First-principles data

CaAg (space group Cmcm, No. 63), (001) surface plane, 7.0 Å film by WC -> WF 3.28 eV
Mg3Au, thin film exposing the (0001) face, about 8 Å thick by r²SCAN -> WF 3.34 eV
fluorite-type CoSi2, (111) surface plane, 12.3 Å film by r2SCAN+rVV10 -> WF 5.21 eV [measured: CoSi2 (Fm-3m): work function = 4.77 eV (photoemission in ultrahigh vacuum)]
anatase IrO2 (space group I4_1/amd, No. 141), (001) surface plane, 9.6 Å film by GGA-PBEsol -> WF 5.03 eV
VOCl, neutral vanadium vacancy defect in a sheet, 24-atom cell by LDA (remark: doubtful) -> WF 5.74 eV
rock-salt InN, (001) surface plane, 9.3 Å film by GGA-PBEsol -> WF 4.31 eV
Fe2Ni (space group P-3m1, No. 164), (0001) surface plane, 12.3 Å film by GGA-PBE -> WF 4.00 eV
Li3As (space group Pm-3m, No. 221), (111) surface plane, 11.4 Å film by LDA -> WF 4.02 eV
Sc2Pt3Si2 (space group Pbam, No. 55), (010) surface plane, 4.4 Å film by vdW-DF-cx -> WF 3.58 eV
L10 NiFe, (110) surface plane, 7.0 Å film by GGA-PBEsol -> WF 4.73 eV
VO2, thin film exposing the (100) face, about 11 Å thick by HSE06+D3(BJ)-ATM (remark: doubtful: this k-mesh is coarse for a metal) -> WF 6.11 eV
heazlewoodite (Ni3S2), (0001) surface plane, 4.8 Å film by GGA-PBE -> WF 5.28 eV
L10 PdPt, (110) surface plane, 13.6 Å film by GGA-PBEsol -> WF 5.55 eV
W, (110) film, about 11 Å thick by GGA-PBEsol -> WF 4.84 eV
TaN, thin film exposing the (10-10) face, about 8 Å thick, with W for the outermost Ta by GGA-PBEsol -> WF 4.60 eV
Li, thin film exposing the (110) face, about 11 Å thick, with Cd for the outermost Li by GGA-PBEsol -> WF 3.93 eV
AgAl (space group P-3m1, No. 164), (10-10) surface plane, 5.1 Å film by WC -> WF 4.37 eV
AuCu3-type YSn3 (space group Pm-3m), (111) surface, 13.4 Å film by r²SCAN -> WF 3.97 eV
HfSSe, substitutional iodine impurity at the selenium site in a sheet, 1 in 12 by GGA-PBEsol (remark: doubtful) -> WF 5.05 eV
NiAs-type VP (space group P6_3/mmc, No. 194), (10-10) surface plane, 5.4 Å film by GGA-PBE -> WF 4.82 eV
LaAlTe3 (space group I-4m2, No. 119), (100) surface plane, 6.6 Å film by GGA-PBEsol (remark: doubtful) -> WF 4.01 eV
HfZrTiSe6, neutral zirconium vacancy defect in a sheet, 36-atom cell by GGA-PBEsol -> WF 5.95 eV
PdTaNbS6 (space group Cm, No. 8), ultrathin sheet, 2 layers by r2SCAN+rVV10 -> WF 5.63 eV
tetragonal Pt2Si, (100) surface plane, 5.9 Å film by GGA-PBEsol -> WF 5.10 eV [measured: Pt2Si (I4/mmm): work function = 5.6 eV (approximate mid-value of reported values)]
TaMoN2, thin film exposing the (10-10) face, about 7 Å thick, with As for the outermost N by PW91 -> WF 4.87 eV
WCo (space group P-6m2), (11-20) surface, 8.1 Å film by RPBE -> WF 4.03 eV
RuCoNi (space group P2_1/m, No. 11), (001) surface plane, 12.3 Å film by RPBE -> WF 4.85 eV
TiAs (space group P63/mmc), (11-20) surface, 3.6 Å film by GGA-PBEsol -> WF 4.87 eV
2H-TaS2 (space group P63/mmc), sheet, 5 layers by PBE+D3(BJ) -> WF 5.96 eV [measured: TaS2 (P63/mmc): work function = 5.6 eV]
Ru2Pt (space group Immm, No. 71), (001) surface plane, 8.3 Å film by GGA-PBE -> WF 4.27 eV
γ-TiCu, (100) surface plane, 6.2 Å film by GGA-PBE -> WF 3.59 eV
fcc Au, (001) surface plane, 22.4 Å film by revPBE -> WF 4.92 eV [measured: work function = 5.47 eV (fcc, single crystal, (001) face)]